At the DFT (PBE) level, MoOS [P4/nmm, #129] shows a calculated density of 5.151 g/cm3, an average nearest-neighbor distance of 2.262 angstrom, a unit-cell parameter a of 3.243 angstrom, a unit cell dimension c of 8.828 angstrom and an average Mo-site bond length (4 nearest neighbors) of 2.091 angstrom.

At the DFT (PBEsol) level, Ga4AlP2As3 [R3m, #160] (biaxially strained by -0.75% in the (0001) plane) shows an average volume per atom of 21 Å^3/atom.

In the lab, unstrained TiS (R-3m) shows a volume of 14.86 Å³/atom (diffraction). According to DFT (PBEsol), titanium monosulfide [P-6m2, #187] (+1% [0001] uniaxial strain) has an average volume per atom of 14 Å^3/atom.

When Ge (Fd-3m) is measured, the shear modulus is 54.8 GPa, the Young's modulus is 130 GPa, the C11 is 129 GPa (single crystal, 300 K), the C12 is 48 GPa (diamond), the C44 is 66.8 GPa (single crystal, 293 K, high purity) and the Poisson's ratio is 0.207 (isotropic average of measured elastic constants). At the DFT-LDA level, germanium shows a Hill shear modulus of 48.46 GPa, a VRH Young's modulus of 118.5 GPa, an elastic stiffness constant C11 of 119.1 GPa, an elastic stiffness constant C12 of 47.57 GPa, an elastic stiffness constant C44 of 59.38 GPa and a Poisson's ratio (Voigt–Reuss–Hill average) of 0.223.

At the GLLB-SC level, SrMgSe2 [R-3m, #166] (biaxially strained by +1.5% in the (0001) plane) shows a calculated minimum direct band gap of 4.348 eV.

At the DFT (PBE) level, VSiC2 [P63mc, #186] shows a formation energy from the elements of 0.1 eV/atom.

According to DFT (PBEsol), AgAl3 [Cmmm, #65] has an electronic density of states near the Fermi level (within about 0.2 eV) of 0.353 states/eV per atom.

According to DFT (PBEsol), PdNi6 [Immm] (+0.8% biaxial strain in the (010) plane) has an electronic density of states near the Fermi level (within about 0.2 eV) of 1.651 states/eV per atom, a spin polarisation in the vicinity of the Fermi level of -79.85 %, a highest spin moment of any atom of 0.669 Bohr magnetons, an energy relative to the unstrained structure of 0.880 meV per atom and a mean in-plane normal stress in the tension-positive convention of 1.681 GPa.

Measurements on Sb2Se3 (Pnma) find a volume of 27.09 Å³/atom (diffraction). At the vdW-DF-cx level, rhombohedral antimony selenide shows an average volume per atom of 28 Å^3/atom.

At the WC level, wurtzite SnC [P63mc] shows a calculated minimum direct band gap of 0.933 eV.

At the PET-OMat-S (machine-learned potential) level, RhCo2 [C2/m, #12] (remark: without LO-TO splitting) shows a highest optical phonon frequency at Γ of 254 cm^-1.

According to PET-OMAD-S (machine-learned potential), CsCdIBr2 [P4/mmm, #123] has an elastic stiffness constant C44 of 10.62 GPa, a Poisson's ratio (Voigt–Reuss–Hill average) of 0.288, a vL (polycrystal) of 3.015 km/s, an aggregate shear-wave velocity VS of 1.645 km/s and a Debye temperature from elastic constants of 166.1 K.